Simulation summary

Crystal, Space group, Functional, Result, measured
Th3P4-type hafnium(IV) nitride, -, HSE, computed E_g (direct) 1.95 eV, band gap 2.05 eV (soft X-ray absorption and emission spectroscopy)
TlCaCl3, Pnma, HSE, computed E_g (direct) 5.42 eV, -
Ba3In2P4, "C2/c, no. 15", HSE, heat of formation -0.95 eV atom⁻¹, -
half-Heusler BiLaPd, -, r²SCAN, heat of formation -1.10 eV atom⁻¹, -
LaCrO4Cl, C2/m, HSE, computed E_g (direct) 3.14 eV, -
Hf9Zr4Fe23, C2/m, r²SCAN, heat of formation -0.20 eV atom⁻¹, -
Cr4O9Sr5, "Amm2, no. 38", r2SCAN+U, net spin moment 0.00 Bohr magnetons per atom, -
CoF6LiRb2, "Fm-3m, no. 225", r²SCAN, net spin moment 0.00 Bohr magnetons per atom, -
BiF5Sr, "C2/c, no. 15", GGA-PBE, net spin moment 0.00 Bohr magnetons per atom, -
Na2Tl3MnO4, P1, r²SCAN, heat of formation -1.21 eV atom⁻¹, -
LiCuBe4, F-43m, r²SCAN, incompressibility 105 GPa, -
KCuH2, I4/mcm, r2SCAN+rVV10, cell volume per atom 15.1 A^3/atom, -
potassium dicyanamide, "Cm, no. 8", r2SCAN+rVV10, net spin moment 0.00 Bohr magnetons per atom, -
BaGa2Te4, I422, r²SCAN, cell volume per atom 35.9 A^3/atom, -
LiThNF2, I41/amd, r2SCAN+rVV10, heat of formation -3.11 eV atom⁻¹, -
AlBi2I5, "P21/m, no. 11", HSE, computed bandgap energy 1.59 eV, -